Computed values

AlTi$_{4}$N$_{3}$ MAX phase | RPBE (remark: without LO-TO splitting) | highest zone-center phonon 579 cm⁻¹; vs measured: highest zone-centre phonon = 592 cm⁻¹ (300 K, Raman scattering)
monoclinic Ga2S3 [Cc] | revPBE (remark: without LO-TO splitting) | highest zone-center phonon 379 cm⁻¹; vs measured: highest zone-centre phonon = 411 cm⁻¹ (powder, infrared spectroscopy)
bromellite (BeO) | PBEsol, harmonic, on the crystal relaxed again in that (remark: without LO-TO splitting) | highest zone-center phonon 871 cm⁻¹; vs measured: highest zone-centre phonon = 1097 cm⁻¹ (bromellite, Raman)
kyawthuite (BiSbO$_{4}$) | rVV10 (remark: without LO-TO splitting) | highest zone-center phonon 689 cm⁻¹; vs measured: highest zone-centre phonon = 783 cm⁻¹ (powder, Raman)
Sn$_{4}$As$_{3}$ [R$\bar{3}$m] | optB86b-vdW (remark: without LO-TO splitting) | highest zone-center phonon 164 cm⁻¹; vs measured: Sn4As3 (R3m): highest zone-centre phonon = 178 cm⁻¹ (single crystal, polarized Raman)
rutile SnO$_{2}$ [P4$_{2}$/mnm] | rVV10 (remark: without LO-TO splitting) | highest zone-center phonon 705 cm⁻¹; vs measured: highest zone-centre phonon = 776 cm⁻¹ (rutile, single crystal, B2g, Raman)
1T-PtS$_{2}$ | r2SCAN-L (remark: without LO-TO splitting) | highest zone-center phonon 329 cm⁻¹; vs measured: PtS2 (P-3m1): highest zone-centre phonon = 343 cm⁻¹ (film, Raman)
CoSb3 [Im-3] | PBEsol, harmonic, on the crystal relaxed again in that (remark: without LO-TO splitting) | highest zone-center phonon 276 cm⁻¹; vs measured: highest zone-centre phonon = 275 cm⁻¹ (infrared reflectivity)
xenotime ErPO$_{4}$ | revPBE (remark: without LO-TO splitting) | highest zone-center phonon 1002 cm⁻¹; vs measured: highest zone-centre phonon = 1058 cm⁻¹ (295 K, micro-Raman)
rutile MgF$_{2}$ | BEEF-vdW (remark: without LO-TO splitting) | highest zone-center phonon 487 cm⁻¹; vs measured: highest zone-centre phonon = 515 cm⁻¹ (polarized Raman scattering at room temperature)
perovskite YTiO$_{3}$ | RPBE (remark: without LO-TO splitting) | highest zone-center phonon 490 cm⁻¹; vs measured: highest zone-centre phonon = 650 cm⁻¹ (single crystal, 80 K, polarized Raman scattering)
orthorhombic K$_{3}$SbS$_{4}$ | LAK (remark: without LO-TO splitting) | highest zone-center phonon 380 cm⁻¹; vs measured: highest zone-centre phonon = 390 cm⁻¹ (powder, Raman)
rutile-type RuO$_{2}$ | optB88-vdW (remark: without LO-TO splitting) | highest zone-center phonon 693 cm⁻¹; vs measured: highest zone-centre phonon = 716 cm⁻¹ (rutile, single crystal, B2g, highest of Raman-active modes only, Raman scattering)
chalcopyrite CuGaS$_{2}$ | OFR2 (remark: without LO-TO splitting) | highest zone-center phonon 358 cm⁻¹; vs measured: highest zone-centre phonon = 372 cm⁻¹ (chalcopyrite, Raman spectroscopy)
covellite CuS [P6$_{3}$/mmc] | rev-vdW-DF2 (remark: without LO-TO splitting) | highest zone-center phonon 429 cm⁻¹; vs measured: CuS (hexagonal covellite, P63/mmc): highest zone-centre phonon = 471 cm⁻¹ (film, Raman spectroscopy)
LaVO$_{4}$ [P2$_{1}$/c] | vdW-DF2 (remark: without LO-TO splitting) | highest zone-center phonon 841 cm⁻¹; vs measured: highest zone-centre phonon = 882 cm⁻¹ (single crystal, polarized Raman)
zinc-blende AlAs | rVV10 (remark: without LO-TO splitting) | highest zone-center phonon 341 cm⁻¹; vs measured: highest zone-centre phonon = 363 cm⁻¹ (zinc blende, Raman)
Rb2ZrF6 [P-3m1] | HSEsol (remark: without LO-TO splitting) | highest zone-center phonon 592 cm⁻¹
cubic GaN | PET-MAD, harmonic, on a structure that the potential relaxed and DFT didn't (remark: without LO-TO splitting) | highest zone-center phonon 550 cm⁻¹; vs measured: highest zone-centre phonon = 552 cm⁻¹
BiTeI [P3m1] | B3LYP (remark: it relaxed far from the starting structure; without LO-TO splitting) | highest zone-center phonon 145 cm⁻¹; vs measured: highest zone-centre phonon = 150 cm⁻¹ (trigonal layered ambient-pressure phase, single crystal, polarised Raman spectroscopy)
spinel ZnMn$_{2}$O$_{4}$ | r2SCAN+D3 (remark: without LO-TO splitting) | highest zone-center phonon 681 cm⁻¹; vs measured: highest zone-centre phonon = 679 cm⁻¹ (tetragonal spinel, ceramic, 300 K, micro-Raman scattering)
CdCl$_{2}$ [R$\bar{3}$m] | B3LYP (remark: it relaxed far from the starting structure; without LO-TO splitting) | highest zone-center phonon 209 cm⁻¹
cubic Mg$_{2}$Si | RPBE (remark: without LO-TO splitting) | highest zone-center phonon 265 cm⁻¹; vs measured: highest zone-centre phonon = 267 cm⁻¹ (at 300 K)
KNb3O8 [Cmcm] | PBE0 (remark: without LO-TO splitting) | highest zone-center phonon 1024 cm⁻¹